First-principles data

r²SCAN+rVV10 run on OsReAsS3 (space group P2_1) finished: magnetic moment per atom = 0.0 μB/atom
HSE06 run on Fr2RbCdF5 (space group P4/mmm) finished: theoretical band gap Eg = 5.8 eV
r2SCAN run on KThF4 (space group Pm) finished: mass per unit volume = 6.18 g cm⁻³, ΔE vs. competing phases = 228 meV/atom, E_coh = 5.35 eV per atom
r²SCAN+rVV10 run on AuGeP (space group R3m) finished: magnetic moment per atom = 0.0 μB/atom
r²SCAN+rVV10 run on K2CuSb (space group Cmcm) finished: mass per unit volume = 3.45 g cm⁻³, ΔE vs. competing phases = 30 meV/atom, E_coh = 2.58 eV per atom
PBE run on CaYAu2 (space group Fm-3m) finished: ΔEf = -0.8 eV per atom
HSEsol run on BaMg2Sb2 (space group I4/mmm) finished: cell volume per atom = 30 Å³/atom; vs observed: BaMg2Sb2 (P-3m1): volume 31.92 Å³/atom (diffraction)
r2SCAN run on Pr2AlRhO6 (space group R-3) finished: G-modulus = 83 GPa, modulus of elasticity in tension = 219 GPa
r2SCAN run on NaAgF4 (space group C2/m) finished: theoretical band gap Eg = 1.7 eV
HSE06+D3 run on UO2I2 (space group Cmmm) finished: magnetic moment per atom = 0.0 μB/atom
r²SCAN+rVV10 run on RbTlPbS2 (space group P21/m) finished: mass per unit volume = 6.07 g cm⁻³, ΔE vs. competing phases = -20 meV/atom, E_coh = 3.31 eV per atom
r²SCANh run on NaY2NbO6 (space group R3) finished: ΔEf = -3.3 eV per atom